Compound; Space group; System; Functional; Remark; Result; observed
TiN; -; +1.6% uniaxial strain along [111]; MEAM (force field); -; "energy relative to the unstrained structure 3.454 meV atom⁻¹; σ (uniaxial, tension positive) 7.237 GPa"; -
La4PSe3; Pm-3m; -; DFT (PBEsol); -; "theoretical density 6.318 g/cm3; average nearest-neighbor distance 3.002 Å; unit-cell parameter a 6.004 Å; average bond length from Se to its 6 closest atoms 3.002 Å; average bond length from P to its 6 closest atoms 3.002 Å"; -
cubic ReO3; -; at 10 GPa; DFT (PBE); -; lowest optical phonon frequency at Γ (imaginary shown as negative) 378.4 cm⁻¹; -
W2Nb; I4/mmm; -; DFT-LDA; -; bulk modulus 285 GPa; -
Cr2B; I4/mcm; -; DFT (PBEsol); -; "near-Fermi-level density of states (DOS, window half-width ≈ 0.2 eV) 0.866 states/eV per atom; G_H 200.0 GPa; Hill-averaged Young's modulus 495.2 GPa; C11 553.8 GPa; C12 188.8 GPa; C13 206.6 GPa"; -
D022 Ga3Ta; -; -; PBEsol+SOC; -; "near-Fermi-level density of states (DOS, window half-width ≈ 0.2 eV) 0.188 states/eV per atom; mean carrier speed at the Fermi energy 3.474 10⁵ m/s"; -
Al2TaTi; I4/mmm; -; TPSS; -; "in-plane ρ_0 × λ (⊥ c) 10.52 10⁻¹⁶ Ω m²; ρλ figure of merit for c-axis transport 10.05 10⁻¹⁶ Ω m²"; -
Heusler LiPd2Ge; Fm-3m; -2% uniaxial strain along [001]; DFT (PBEsol); -; V/N 13 Å³ per atom; -
β-Sn; I4_1/amd; -; PET-OMAD-S (machine-learned potential); -; V/N 27 Å³ per atom; volume = 27.05 Å³/atom (diffraction)
full-Heusler SnNi2Ti; -; at 4 GPa; PET-OMAD-S (machine-learned potential); -; "G_H 43.60 GPa; Hill-averaged Young's modulus 120.9 GPa; C11 200.0 GPa; C12 166.9 GPa; C44 81.40 GPa; VRH Poisson's ratio 0.387"; -
ordered Ga0.5Al0.5Sb; P-4m2; -; PBEsol+D3(BJ); -; CBM effective mass 0.12 m_e; -
scheelite-type CaMoO4; I41/a; -; DFT (PBEsol); without LO-TO splitting; highest-frequency Γ mode without LO–TO splitting 873 cm⁻¹; highest zone-centre phonon = 880 cm⁻¹ (scheelite, powder, Raman)
marcasite-type RuAs2; Pnnm; -1% biaxial strain in the (001) plane; DFT (PBEsol); -; "longest center-to-vertex distance in the Ru coordination polyhedron 2.457 Å; strain component in the direction normal to (001) 0.583 %"; -
CdCl2; R-3m; -1.2% biaxial strain in the (0001) plane; PBE+D3(BJ); -; "energy relative to the unstrained structure 1.877 meV atom⁻¹; mean biaxial stress (tension positive) -0.814 GPa"; -
In3N2P; P3m1; -; DFT (PBEsol); -; calculated energy gap 0.0 eV; -
ordered Ga0.25Al0.75N; P-4m2; +3% uniaxial strain along [001]; DFT (PBEsol); -; bulk modulus 191 GPa; -
Al2AsP; R-3m; -; DFT (PBEsol); -; "theoretical density 3.897 g/cm3; average nearest-neighbor distance 2.548 Å; unit-cell parameter a 3.606 Å; c lattice constant 18.14 Å; avg. NN distance at the As site (6 neighbors) 2.626 Å"; -
Cu2AgRu; P3m1; -; DFT (PBEsol); -; "near-Fermi-level density of states (DOS, window half-width ≈ 0.2 eV) 0.818 states/eV per atom; mean carrier speed at the Fermi energy 4.202 10⁵ m/s; G_H 58.79 GPa; Hill-averaged Young's modulus 159.4 GPa; C11 293.8 GPa; C12 182.0 GPa"; -
ordered K0.5Na0.5Br; P4/mmm; -; DFT (PBEsol); -; "polycrystalline shear wave velocity 1.785 km/s; Debye temperature (elastic) 188.2 K"; -
rock-salt LaAs; Fm-3m; -; DFT-LDA; doubtful; near-Fermi-level density of states (DOS, window half-width ≈ 0.2 eV) 0.130 states/eV per atom; -
hcp Re; P6_3/mmc; at 8 GPa; LDA (VWN); -; calculated energy gap 0.0 eV; Re (P63/mmc) at ambient pressure: band gap = 0 eV (a metal, no gap)
Y2C; R-3m; +3% uniaxial strain along [0001]; DFT (PBE); -; "Drude ħω_p (c-axis component) 1.607 eV; directionally averaged resistivity–mean free path product 18.47 10⁻¹⁶ Ω m²; in-plane ρ_0 × λ (⊥ c) 14.51 10⁻¹⁶ Ω m²; ρλ figure of merit for c-axis transport 40.73 10⁻¹⁶ Ω m²"; -
CdTe; -; at 3 GPa; DFT (PBE); -; calculated E_g (direct) 0.796 eV; CdTe (cubic, F-43m) at ambient pressure: band gap = 1.44 eV (direct)
ordered AlAs0.25P0.75; P-43m; -; PBE0; doubtful: it includes the strain energy of another functional's geometry; mixing enthalpy with respect to F-43m AlAs and F-43m AlP 6.554 meV atom⁻¹; -
ordered Ge0.5Si0.5C; P-4m2; -; DFT (PBE); -; hole effective mass (harmonic mean over directions) 0.415 m_e; -
cubic InAgCs2Br6; -; on the lattice of Cs2AgBiBr6; HSE06 hybrid DFT; -; calculated energy gap 1.5 eV; unstrained InAgCs2Br6 (Fm-3m): optical gap = 2.36 eV (powder, diffuse reflectance)
Zr3TiN4; Pm-3m; -; DFT (PBEsol); -; bulk modulus 272 GPa; -
AlBP2; R3m; +0.8% uniaxial strain along [0001]; DFT (PBEsol); -; "G_H 72.39 GPa; Hill-averaged Young's modulus 176.8 GPa; C11 198.2 GPa; C12 47.07 GPa; C13 48.93 GPa"; -
ZnSe; -; -; PBE0@PBE; -; calculated energy gap 3.1 eV; band gap = 2.69 eV (direct)
CaO; -; -; DFT (PBEsol); -; "hole effective mass (harmonic mean over directions) 0.818 m_e; G_H 80.17 GPa; Hill-averaged Young's modulus 195.4 GPa; C11 229.9 GPa; C12 58.75 GPa"; shear modulus = 76.1 GPa (polycrystal, 298 K), Young's modulus = 200 GPa (ceramic), C11 = 226.2 GPa (B1, single crystal, 295 K), C12 = 58.1 GPa (Brillouin scattering)
B2 AuZn; Pm-3m; -; DFT (PBE); -; near-Fermi-level density of states (DOS, window half-width ≈ 0.2 eV) 0.221 states/eV per atom; -
TaWMo2; Cmm2; -; r2SCAN meta-GGA; without LO-TO splitting; highest-frequency Γ mode without LO–TO splitting 249 cm⁻¹; -